1. Ge9C (space group No. 8), -1.5% biaxial strain in the (010) plane: DFT-PBEsol V/N 20 A^3/atom
2. TaSiC2 (space group No. 156), P3m1 order with 38% unlike pairs: PET-OMAD-S (machine-learned potential) V/N 12 A^3/atom
3. Ti3S5Te, freestanding sheet: DFT-PBE nearest-neighbor distance averaged over all atoms 2.441 Å, separation of the outermost nuclei along the surface normal 3.380 Å, lattice constant a 3.414 Å, cell length b 18.14 Å, d_avg (Ti site to first-shell neighbours) 2.422 Å
4. Hf2ZrS6 (space group P-3m1), -0.75% uniaxial strain along [1-100]: PBE+D3(BJ) lowest zone-center optical phonon frequency (negative if imaginary) 21.99 cm-1, average ε_∞ 9.501, n_avg (long-wavelength limit, mean over directions) 3.082
5. NiTi2 (space group Fm-3m): RPBE bulk modulus B_0 119 GPa
6. MoTe2, sheet, +1.6% uniaxial strain in its plane, at right angles to a shortest lattice vector: HSE06@PBE EA 3.3 eV
7. rhodium(IV) oxide (space group No. 225): DFT-PBEsol V/N 9 A^3/atom
8. SrPbTi2O6 (space group No. 225): DFT-PBEsol density 6.773 g/cm3, nearest-neighbor distance averaged over all atoms 2.115 Å, lattice constant a 7.814 Å, mean bond length between the Pb site and its 12 nearest neighbours 2.763 Å
9. rock-salt InN (space group Fm-3m), -0.75% uniaxial strain along [001]: MACE-MPA-0 (machine-learned potential) (remark: without LO-TO splitting) highest Γ-point phonon frequency 245 cm-1; vs experiment: InN (F-43m): highest zone-centre phonon 457 cm⁻¹ (film, Raman scattering)
10. Bi3SbSeTe5 (space group No. 8), +1% biaxial strain in the (100) plane: HSE06@PBE computed smallest valence-to-conduction band gap at the same k-point 0.364 eV
11. titanium(IV) oxide (space group No. 137): GW (G0W0 from LDA) computed smallest valence-to-conduction band gap at the same k-point 3.918 eV; vs experiment: TiO2 (anatase, I41/amd): smallest direct gap 3.98 eV (experiment quoted from earlier work)
12. BaPbSn2O6 (space group Pmm2), at 16 GPa: CHGNet 0.3.0 (machine-learned potential) V/N 13 A^3/atom
13. Pt4AgAuIn2 (space group P4/mmm): PET-OMat-S (machine-learned potential) arithmetic mean of the Voigt and Reuss shear moduli 53.99 GPa, Hill-averaged Young's modulus 145.4 GPa, C11 219.7 GPa, C12 116.9 GPa, C13 132.1 GPa, C33 220.9 GPa
14. ordered Hf0.5Zr0.5 (space group No. 221), at 3 GPa: DFT-PBEsol density 10.69 g/cm3, nearest-neighbor distance averaged over all atoms 3.008 Å, shortest interatomic distance involving Zr 3.008 Å
15. RuCo2PdSi8 (space group R3m): DFT-PBE V/N 14 A^3/atom
16. Ru4Co3 (space group R-3m): DFT-PBEsol net magnetic moment μ 0.3 μB/atom